DFT results

According to optPBE-vdW, orthorhombic NiPt (No. 38) (remark: doubtful: it includes the strain energy of another functional's geometry) has a formation energy per atom of -0.01 eV per atom. Experiment gives NiPt (P4/mmm) a formation enthalpy of -19 kJ/mol, or -0.096 eV/atom (298 K, calorimetry).
At the DFT-PBEsol level, tetragonal ZrTiFe2Ir2Ga2 (No. 115) shows a formation energy per atom of -0.60 eV per atom.
According to MS0, Mg2AsBiO6 (R3) has a formation energy per atom of -1.93 eV per atom.
According to DFT-r2SCAN, orthorhombic Gd3AsO7 (No. 20) (remark: doubtful: it includes the strain energy of another functional's geometry) has a formation energy per atom of -3.10 eV per atom.
According to OFR2, rhombohedral Ti2Nb2Ge3 (No. 166) has a formation energy per atom of -0.27 eV per atom.
At the vdW-DF-cx level, hexagonal La2AuHgSi2 (No. 187) (remark: doubtful: it includes the strain energy of another functional's geometry) shows a formation energy per atom of -0.82 eV per atom.
At the MACE-MPA-0 (machine-learned potential) level, hexagonal InCuGa2O4 (No. 187) shows a formation energy per atom of -1.50 eV per atom.
According to MS2, rhombohedral KMg4Sb3 (No. 166) has a formation energy per atom of -0.47 eV per atom.
At the PET-OMat-S (machine-learned potential) level, Mn2FeSn3 (Cmmm) shows a formation energy per atom of -0.03 eV per atom.
According to DFT-r2SCAN, tetragonal Fe2PtAgNi4 (No. 123) has a formation energy per atom of -0.02 eV per atom.
At the r2SCAN+rVV10 level, monoclinic Fe3Ni7 (No. 12) (remark: doubtful: it includes the strain energy of another functional's geometry) shows a formation energy per atom of -0.11 eV per atom.
According to DFT-PBEsol, tetragonal SrC4O4 (strontium squarate) (No. 141) has a formation energy per atom of -1.20 eV per atom.
At the optB88-vdW level, TaRhCu4 (F-43m) shows a formation energy per atom of -0.13 eV per atom.
According to HSE06+D3(BJ), monoclinic C4H8N2O4 (No. 12) has a formation energy per atom of -0.59 eV per atom.
At the DFT-PBEsol level, monoclinic BaZrTi2O7 (No. 5) shows a formation energy per atom of -3.17 eV per atom.
According to PET-OMat-S (machine-learned potential), orthorhombic Ti6Nb3FeRu2 (No. 65) has a formation energy per atom of -0.29 eV per atom.
At the DFT-r2SCAN level, hexagonal SrPtPb (No. 194) shows a formation energy per atom of -0.71 eV per atom.
According to DFT-PBEsol, hexagonal YTlSeTe (No. 187) has a formation energy per atom of -1.19 eV per atom.
According to rVV10, orthorhombic W3TaS6Te2 (No. 44) has a formation energy per atom of -0.72 eV per atom.
According to r2SCAN+D3(BJ), monoclinic Bi2In2Sb2Te9 (No. 12) has a formation energy per atom of -0.26 eV per atom.
According to TM, trigonal Ni2Cu7Sn3 (No. 156) (remark: doubtful: it includes the strain energy of another functional's geometry) has a formation energy per atom of -0.10 eV per atom.
At the MACE-MPA-0 (machine-learned potential) level, rhombohedral KScSSe (No. 160) shows a formation energy per atom of -1.69 eV per atom.
At the BEEF-vdW level, hexagonal PbZnSSe (No. 186) shows a formation energy per atom of -0.55 eV per atom.
According to AM05, hexagonal Mn3Sn (P63/mmc) (remark: doubtful: it includes the strain energy of another functional's geometry) has a formation energy per atom of 0.34 eV per atom.